The (10-11) surface of TmAgTe2 [P-3m1] was studied in r2SCAN (remark: 4f levels left out), where its ionization potential equals 5.3 eV.
the (0001) GdNi3 surface [R-3m] was studied in r2SCAN, where its E_vac − E_F equals 3.0 eV.
Within MPB, on r2SCAN with the gap of HSE06, příbramite (CuSbSe2) [Pnma] (remark: the shortest wavelength that was tried) is found to have a min. wavelength for anomalous dispersion (negative β_2) in a waveguide of 1105 nm.
ordered InSe0.75S0.25 [P63mc] was studied in AMSET without the carriers' screening of phonons (r2SCAN's bands fitted to HSE06's, with spin-orbit coupling), where its AMSET electron drift mobility at T = 300 K equals 468 cm² V⁻¹ s⁻¹, its AMSET power factor at 300 K and optimal electron doping equals 3.7 μW/(cm K²), its S (AMSET, n_e = 10¹⁹ cm⁻³, T = 300 K) equals -98 uV/K, its maximum n-type thermoelectric figure of merit at 300 K for an assumed κ_L equals 0.10, its electron drift mobility along the second-best axis at T = 300 K from AMSET equals 422 cm² V⁻¹ s⁻¹ and its polar optical phonon scattering rate of electrons in the pure crystal at 300 K equals 23.4 per ps.
Within HSE06, Cd4ZnTe5 [R3m] is found to have a calculated min. direct gap of 1.51 eV, a calculated E_gap with SO coupling of 1.21 eV, a density ρ of 5.62 g/cc and a ΔE vs. competing phases of 12 meV/atom. When Cd0.8Zn0.2Te (alloy, F-43m) is measured, the optical gap is 1.57 eV (300 K, transmission cut-on energy, optical transmission). When Cd4ZnTe5 (alloy, F-43m) is measured, the band gap is 1.57 eV (300 K, optical transmission cut-on).
zircon-type ZrSiO4 was studied in DD-RSH-CAM with spin-orbit coupling, where its offset of the lowest direct gap above the band gap calculated with DD-RSH-CAM equals 0.33 eV.
Sc4TiN5 [I4/mmm] was studied in r2SCAN+rVV10, for the best-conducting or the mean polarisation, where its ħω_p of the lowest plasmon (most conductive polarisation or polarisation average) equals 1.31 eV.
Within Eliashberg theory (on r2SCAN's linear response, with PBEsol's spin-orbit correction), Hf2GeN [P63/mmc] is found to have a r2SCAN superconducting coherence length in the clean limit, including any spin-orbit correction of 310 nm, a λ⟨ω²⟩ (r2SCAN, with any SOC correction) of 379 meV² and a logarithmic average phonon frequency ω_log in r2SCAN, including any spin-orbit correction of 15.5 meV.
Within r2SCAN+rVV10, the (0001) Sn2Te3 surface [P-3m1] is found to have an E_vac − E_F of 4.9 eV.
Within r2SCAN+rVV10, the (110) zinc-blende BePo surface is found to have a surface energy σ of 0.5 J m⁻².
Within r2SCAN, HfZr4C5 [I4/m] is found to have a formation energy of -1.0 eV/atom.
CrHf4N5 [R-3m] was studied in r2SCAN, where its rigidity modulus equals 167 GPa and its tensile modulus equals 415 GPa.
BaCuO2 [Cmcm] was studied in r2SCAN+U, where its thermal-conductivity-weighted median phonon mean free path Λ_50 at 300 K (Boltzmann transport, r2SCAN with Hubbard U) equals 37.9 nm and its r2SCAN+U BTE 4ph share of heat-carrying phonon scattering at T = 300 K equals 4.9 %.
the (100) alpha-TiCr2 surface (spin-restricted) was studied in r2SCAN, where its E_vac − E_F equals 4.0 eV.
Within r2SCAN, quasi-harmonic to first order, PrTl2 [Cmmm] is found to have an average linear CTE at 300 K (r2SCAN) of 19.0 ppm/K, a r2SCAN Grüneisen parameter γ at 300 K of 1.99 and a r2SCAN thermal pressure coefficient at 300 K of 2.86 MPa/K.
The (20-1) surface of LiInGe2Se6 [Cc] was studied in r2SCAN, where its surface energy σ equals 0.2 J m⁻².